DFT results

Ti3NbC2N2 in P4mm by optB86b-vdW => volume 10.2 Å³/atom
WC-type HfS in P-6m2, -2.4% biaxial strain in the (11-20) plane by DFT (r2SCAN) => strain normal to the (11-20) plane 2.117 %
Zn3SSe2 in Cc by evGW0@r²SCAN => calculated band gap 3.06 eV
LuPd2Sn in Fm-3m by DFT (r2SCAN) => formation energy -0.90 eV/atom
wurtzite boron nitride, shear strain of +3.38% between the [1-100] and [11-20] directions by HISS (remark: without LO-TO splitting) => highest zone-center phonon 1191 cm-1 [experiment: unstrained BN (hexagonal, AA' stacking, P63/mmc): highest zone-centre phonon = 1367 cm⁻¹ (infrared spectroscopy)]
Al2C3N6 in R-3c by DFT (PBEsol) => hole mass (harmonic mean over directions) 1.313 m_e, shear modulus (Hill average) 54.81 GPa, Young's modulus (Hill average) 140.2 GPa, elastic constant C11 138.5 GPa, elastic constant C12 45.68 GPa
Mg2ZrCu4Ge in P4/mmm by r²SCAN+SOC => volume 15.3 Å³/atom
BiSbAlS4Br in Cm, -2.4% (001) biaxial strain by r²SCAN+D3(BJ) => volume 23.0 Å³/atom